First-principles data

zinc-blende GaSb, -1% (001) biaxial strain by r²SCAN (remark: without LO-TO splitting) → highest zone-center phonon 227 cm-1 [measured: GaSb (F-43m): highest zone-centre phonon 226 cm⁻¹ (by Raman scattering, on a bulk sample)]
LiHg<sub>2</sub>BSe<sub>4</sub> (I-4, #82), +1.5% (001) biaxial strain by HSE06 (remark: without LO-TO splitting) → highest zone-center phonon 573 cm-1
Mg6NPAs2 (Fm-3m) by SevenNet-l3i5 (machine-learned potential) (remark: without LO-TO splitting) → highest zone-center phonon 570 cm-1
CsRbSeF<sub>6</sub> (P3m1, #156) by HSE06 (remark: without LO-TO splitting) → highest zone-center phonon 556 cm-1
InAl4N5 (I-4m2) by HSE06 (remark: without LO-TO splitting) → highest zone-center phonon 835 cm-1
Na<sub>2</sub>HfF<sub>6</sub> (P-62m, #189) by r²SCAN (remark: without LO-TO splitting) → highest zone-center phonon 519 cm-1
W2Mo2S7Se (P3m1), +1.5% biaxial strain in the (0001) plane, other dimensions held by GFN1-xTB (tight binding) (remark: doubtful: it relaxed to a cell whose proportions differ from the given one's by over 8%; without LO-TO splitting) → highest zone-center phonon 433 cm-1
TiSi2C3 (P3m1) by GGA-PBEsol (remark: without LO-TO splitting) → highest zone-center phonon 819 cm-1
MoWSe2Te2 (P-6m2) by r²SCAN+rVV10 (remark: without LO-TO splitting) → highest zone-center phonon 297 cm-1
cubic perovskite CsMgCl3 (Pm-3m) by LDA (remark: without LO-TO splitting) → highest zone-center phonon 278 cm-1
CoCuSn2 (P-3m1) by HSE06 (remark: without LO-TO splitting) → highest zone-center phonon 248 cm-1
C15 NbCr<sub>2</sub>, uniaxial [001] strain of +0.8% by GGA-PBEsol (remark: without LO-TO splitting) → highest zone-center phonon 414 cm-1
Ti3Pd5 (P4/mmm), -1.5% biaxial strain in the (001) plane by GGA-PBEsol (remark: without LO-TO splitting) → highest zone-center phonon 266 cm-1
GeSe<sub>2</sub> (C222<sub>1</sub>, #20), lattice fixed to that of SiSe<sub>2</sub> by GGA-PBEsol (remark: without LO-TO splitting) → highest zone-center phonon 295 cm-1
RbVI<sub>3</sub> (P6<sub>3</sub>/mmc, #194) by B3LYP (remark: not the ground state; without LO-TO splitting) → highest zone-center phonon 210 cm-1
BaSiN<sub>2</sub> (I-42d, #122) by HISS (remark: without LO-TO splitting) → highest zone-center phonon 1041 cm-1
ordered Ga<sub>0.2</sub>Al<sub>0.8</sub>P (I-4, #82), -0.5% (110) biaxial strain by r²SCAN (remark: without LO-TO splitting) → highest zone-center phonon 446 cm-1
HgGaBr<sub>4</sub> (P-1, #2), lattice fixed to that of HgGaCl<sub>4</sub> by rVV10 (remark: without LO-TO splitting) → highest zone-center phonon 285 cm-1
fluorite-type PtSn<sub>2</sub> (Fm-3m, #225) by PET-OMAD-S (machine-learned potential) (remark: without LO-TO splitting) → highest zone-center phonon 142 cm-1
CsRhS<sub>2</sub> (R-3m, #166) by r²SCAN (remark: without LO-TO splitting) → highest zone-center phonon 319 cm-1
Li<sub>7</sub>TaO<sub>6</sub> (R3, #146), +2.4% (0001) biaxial strain, out-of-plane dimension fixed by r²SCAN (remark: without LO-TO splitting) → highest zone-center phonon 728 cm-1
KMg<sub>4</sub>SbBi<sub>2</sub> (P4/mmm, #123), uniaxial [001] strain of +2.4% by PBEsol+D3(BJ) (remark: without LO-TO splitting) → highest zone-center phonon 274 cm-1
GaAl<sub>3</sub>AsSb<sub>3</sub> (Amm2, #38), at 1 GPa by PET-OMAD-S (machine-learned potential) (remark: without LO-TO splitting) → highest zone-center phonon 353 cm-1
ordered Rb<sub>2</sub>S<sub>0.5</sub>Se<sub>0.5</sub> (P4/mmm, #123) by LDA (remark: without LO-TO splitting) → highest zone-center phonon 168 cm-1
Ta<sub>2</sub>WMoC<sub>4</sub> (P3m1, #156) by PET-OMAD-S (machine-learned potential) (remark: without LO-TO splitting) → highest zone-center phonon 689 cm-1
Cd3Pt6CoNi2 (C2/m) by MACE-MPA-0 (machine-learned potential) (remark: without LO-TO splitting) → highest zone-center phonon 215 cm-1
PbSn<sub>2</sub>Te<sub>3</sub> (P-3m1, #164) by GGA-PBEsol (remark: without LO-TO splitting) → highest zone-center phonon 132 cm-1
Ag<sub>3</sub>CuIn<sub>2</sub> (Pm, #6) by PET-OMat-S (machine-learned potential) (remark: without LO-TO splitting) → highest zone-center phonon 162 cm-1
SrCu2O2 (I41/amd) by r²SCAN (remark: without LO-TO splitting) → highest zone-center phonon 609 cm-1
Zr<sub>6</sub>Ti<sub>4</sub>ZnAg (I4/mmm, #139) by r²SCAN (remark: without LO-TO splitting) → highest zone-center phonon 226 cm-1
AgPdH<sub>3</sub> (P6<sub>3</sub>/mmc, #194) by HSE06 (remark: without LO-TO splitting) → highest zone-center phonon 1440 cm-1
Pd<sub>5</sub>InSb (P4/mmm, #123) by GGA-PBEsol (remark: without LO-TO splitting) → highest zone-center phonon 220 cm-1